PET-OMAD-S (machine-learned potential) predicts that HfPtGe2 in Pmn2_1 has an average volume per atom of 18 Å³/atom.

r2SCAN+D3(BJ) predicts that a sheet of alpha-HgI2 in P42/nmc (1 layer) has a mean nearest-neighbor separation of 2.829 Å, a thickness d from the bottommost to the topmost atom of 3.586 Å and a cell length a of 4.376 Å.

SCAN predicts that a Cd-for-In substitution in InGaSbAs in R3m (1 out of 7) (remark: doubtful: it includes the strain energy of another functional's geometry) has a ΔE_sub of 0.4 eV.

revPBE gives an atomically thin sheet of alpha-GeSe in Pnma (4 layers thick) an IP of 4.4 eV. In the lab, GeSe (orthorhombic layered, Pnma) shows an ionisation energy of 5.48 eV (XPS).

PET-OMAD-S (machine-learned potential) gives a (001)-oriented surface of pyrite-type CuS2 (5.7-Å-thick slab) an E_surf of 0.2 J/m².

DFT-PBEsol predicts that a (11-20)-oriented surface of GaAlN2 in P3m1 (6.3-Å-thick slab) has an EA of 3.7 eV.

DFT-r2SCAN gives a neutral Ti-on-Pb antisite defect (site 2 of 5) in Pb5HfTi4O15 in Cm (25 atoms per supercell) (remark: doubtful: the moment doesn't fit the electron count, so bands are partly filled on this k-mesh) a net spin magnetic moment per cell of 1.579 μB and a maximum spin magnetic moment on a single atom of 1.108 μB.

DFT-r2SCAN predicts that a neutral O vacancy (next to 5 Mg and 1 Zn) in Mg5Zn2O7 in C2/m (56-atom cell, from the pure elements) has a defect formation energy of 6.5 eV.

HSE06@PBE gives zincblende ZnSe a calculated bandgap of 2.4 eV. Measurements on it find a band gap of 2.58 eV (298 K).

HSEsol predicts that a thin (001)-oriented layer of SiO2 (ca. 9 Å thick, outermost oxygen exchanged for tellurium) has an IP of 6.3 eV.

revPBE+D3(BJ) gives a (010)-oriented surface of SnGeSi in Cm (6.2-Å-thick slab passivated with hydrogen) an IP of 4.8 eV.

rev-vdW-DF2 predicts that WMoP2I2 in Pmc2_1 has an average volume per atom of 22 Å³/atom.

HSE06@PBE predicts that a (110)-oriented surface of vacancy-ordered double perovskite Cs2SnCl6 in Fm-3m (11.0-Å-thick slab) has an IP of 8.1 eV.

DFT-PBE predicts that a (001)-oriented surface of TiSi2-type TiGe2 (6.6-Å-thick slab) has a mean nearest-neighbor separation of 2.651 Å, a slab thickness between the outermost nuclei of 4.593 Å and a closest atom–atom distance of 2.581 Å.

PW91 gives a (101)-oriented surface of LaRu2P2 in I4/mmm (7.6-Å-thick slab) (remark: doubtful: the cells may differ in a second way, such as a distortion that only some of them made, so their differences needn't come from the stated change) a vacuum work function of 4.8 eV.

DFT-PBE gives a Hf-for-Zr substitution in ZrS in Pmmn (6.25% Hf-doped, under +1% (100) epitaxial strain) a density of states within about 0.4 eV of the Fermi energy of 0.615 states/eV per atom.